Simulation summary

AlGa$_{2}$PAs$_{2}$ (space group P3m1, trigonal), +1.2% strain applied along the [0001] axis
functional: PW91
cell volume per atom: 23 Å³ per atom

CdB$_{2}$HfO$_{6}$ (space group R-3, rhombohedral)
functional: SevenNet-0 (machine-learned potential)
cell volume per atom: 11 Å³ per atom

hcp columbium
functional: PET-OMAD-S (machine-learned potential)
cell volume per atom: 18 Å³ per atom
measured: Nb (Im-3m): volume = 18.07 Å³/atom (diffraction)

HfTiCN (space group P4/mmm, tetragonal), -0.8% strain applied along the [001] axis
functional: PET-OMAD-S (machine-learned potential)
cell volume per atom: 11 Å³ per atom

MnAgK$_{2}$F$_{6}$ (space group Fm-3m, cubic)
functional: MACE-MPA-0 (machine-learned potential)
cell volume per atom: 17 Å³ per atom

In$_{2}$PAs (space group Pm, monoclinic), Pm configuration, 56% heteroatomic pairs
functional: PET-OMAD-S (machine-learned potential)
cell volume per atom: 27 Å³ per atom

CoNi3Si8 (space group C2/m)
functional: DFT-PBE
cell volume per atom: 13 Å³ per atom

GeSi$_{9}$ (space group R3m, rhombohedral)
functional: GFN1-xTB (tight binding)
cell volume per atom: 22 Å³ per atom

CoFe$_{4}$Mn$_{3}$ (space group C2/m, monoclinic), +1% strain applied along the [100] axis
functional: MEAM (force field)
cell volume per atom: 12 Å³ per atom

ditantalum pentoxide (Ta$_{2}$O$_{5}$) (space group Pmm2, orthorhombic), (001)-plane biaxial strain: -2%
functional: DFT-PBE
cell volume per atom: 12 Å³ per atom
measured: unstrained Ta2O5 (Pmmm): volume = 12.73 Å³/atom (diffraction)

TiTa3NbC5 (space group Imm2)
functional: PET-OMAD-S (machine-learned potential)
cell volume per atom: 11 Å³ per atom

CrWGe$_{2}$Si$_{2}$ (space group Amm2, orthorhombic), (001)-plane biaxial strain: +3%
functional: DFT-PBE
cell volume per atom: 15 Å³ per atom

SnGe2SiO8 (space group Immm), +4.5% uniaxial strain along [001]
functional: DFT-PBEsol
cell volume per atom: 10 Å³ per atom

GeBi2SeTe3 (space group Imm2)
functional: PET-OMAD-S (machine-learned potential)
cell volume per atom: 32 Å³ per atom

β-manganese(IV) oxide, (100)-plane biaxial strain: -1%
functional: DFT-PBEsol
cell volume per atom: 9 Å³ per atom
measured: unstrained MnO2 (P42/mnm): volume = 9.30 Å³/atom (diffraction)

WMo7N8 (space group P-6m2), -0.8% biaxial strain in the (0001) plane
functional: PET-OMat-S (machine-learned potential)
cell volume per atom: 10 Å³ per atom

cubic Rh$_{2}$CuO$_{4}$, -1.5% strain applied along the [110] axis
functional: DFT-PBEsol
cell volume per atom: 11 Å³ per atom
measured: unstrained Rh2CuO4 (I41/amd): volume = 10.76 Å³/atom (295 K, diffraction)

Ta$_{4}$ZrC$_{5}$ (space group C2/m, monoclinic), (001)-plane biaxial strain: +1.6%
functional: DFT (r2SCAN)
cell volume per atom: 12 Å³ per atom

Ti$_{2}$CN (space group P4/mmm, tetragonal), -0.8% strain applied along the [100] axis
functional: DFT-PBEsol
cell volume per atom: 10 Å³ per atom

GeTiO$_{4}$ (space group F-43m, cubic), (001)-plane biaxial strain: -3%
functional: PET-OMat-S (machine-learned potential)
cell volume per atom: 23 Å³ per atom

AlGaNAs (space group P3m1, trigonal)
functional: DFT (LDA)
cell volume per atom: 16 Å³ per atom

PbAl2ZrO6 (space group R32)
functional: MACE-MPA-0 (machine-learned potential)
cell volume per atom: 11 Å³ per atom

TaW4CN4 (space group P-6m2)
functional: PET-OMAD-S (machine-learned potential)
cell volume per atom: 10 Å³ per atom

fluorite-type CoSi2 (space group Fm-3m)
functional: revPBE
cell volume per atom: 13 Å³ per atom
measured: volume = 12.87 Å³/atom (diffraction)

CdMgF$_{4}$ (space group Cmmm, orthorhombic), (010)-plane biaxial strain: +1.5%
functional: PET-OMAD-S (machine-learned potential)
cell volume per atom: 13 Å³ per atom

Sc$_{2}$Ge$_{2}$S$_{5}$ (space group P-3m1, trigonal)
functional: DFT (LDA)
cell volume per atom: 19 Å³ per atom

Pb$_{2}$CGe (space group P-4m2, tetragonal)
functional: DFT (LDA)
cell volume per atom: 24 Å³ per atom

Ni$_{3}$PtSi$_{4}$ (space group Pm, monoclinic), (001)-plane biaxial strain: -2.4%
functional: PET-OMat-S (machine-learned potential)
cell volume per atom: 13 Å³ per atom

Tl$_{2}$Pb$_{3}$O$_{5}$F$_{2}$ (space group I4/mmm, tetragonal)
functional: DFT-PBEsol
cell volume per atom: 17 Å³ per atom

Ca$_{3}$SiTe (space group P-6m2, hexagonal)
functional: DFT-PBEsol
cell volume per atom: 29 Å³ per atom

Ni$_{2}$PtCoSi$_{4}$ (space group P2$_{1}$/m, monoclinic)
functional: DFT-PBE
cell volume per atom: 13 Å³ per atom

TiNb$_{2}$Sr$_{3}$O$_{9}$ (space group P-3m1, trigonal)
functional: WC
cell volume per atom: 13 Å³ per atom